First-principles data

[MACE-MPA-0+D3(BJ) (machine-learned potential)] Pb2HfSnO6 [I4mm]: lowest ω_opt(Γ) (< 0 if imaginary) = -96.54 cm-1
[PET-OMat-S (machine-learned potential)] In2GaAs3 [I-4m2], +2.4% biaxial strain in the (001) plane: strain energy = 7.105 meV per atom, mean biaxial stress (tension positive) = 1.650 GPa
[DFT-LDA] Ag3In3SnSb [Pm], +2.4% biaxial strain in the (010) plane: mean biaxial stress (tension positive) = 1.127 GPa
[r2SCAN+D3(BJ)] orthorhombic Ge1 Si1 Sn2 [Pmm2], biaxially strained by +1.5% in the (001) plane (remark: doubtful): DOS within ~0.2 eV of EF = 0.036 states/eV per atom
[WC] La2RuVO6 [P4/mmm], at 2.5 GPa (remark: doubtful): DOS within ~0.2 eV of EF = 0.493 states/eV per atom, maximum site-projected spin moment = 1.230 μB
[r2SCAN meta-GGA] trigonal O4 Si1 Ti1 [P-3m1]: cell volume per atom = 20.2 Å³/atom
[PET-OMAD-S (machine-learned potential)] orthorhombic Al1 As1 B2 P2 [Imm2], -1% [010] uniaxial strain: cell volume per atom = 14.7 Å³/atom
[LAK] Ti3C2 MXene [P63/mmc]: DOS within ~0.2 eV of EF = 0.313 states/eV per atom
[GGA-PBEsol] Pb3SnHf2O9 [P4/mmm] (remark: doubtful): E_form = -2.17 eV atom⁻¹
[GFN1-xTB (tight binding)] rhombohedral GaP (gallium phosphide) [R-3m], P = 8 GPa: cell volume per atom = 21.2 Å³/atom [measured: GaP (F-43m) at ambient pressure: volume = 20.24 Å³/atom (diffraction)]
[DFT-LDA] tetragonal intermetallic Mn2NiCd [P4/mmm], keeping the Mn2NiAg lattice: DOS within ~0.2 eV of EF = 1.223 states/eV per atom, mean Fermi speed = 2.397 10⁵ m/s, electron spin polarization in an energy window around EF = -50.34 %, maximum site-projected spin moment = 3.073 μB
[MS2] cubic intermetallic PtFe [Pm-3m], keeping the NiFe lattice: DOS within ~0.2 eV of EF = 0.940 states/eV per atom, mean Fermi speed = 5.266 10⁵ m/s, electron spin polarization in an energy window around EF = -17.25 %, maximum site-projected spin moment = 2.134 μB [measured: unstrained PtFe (CuAuI type, P4/mmm): ordered moment = 2.8 μB (for Fe, 300 K, ordered, moment parallel to c, neutron diffraction)]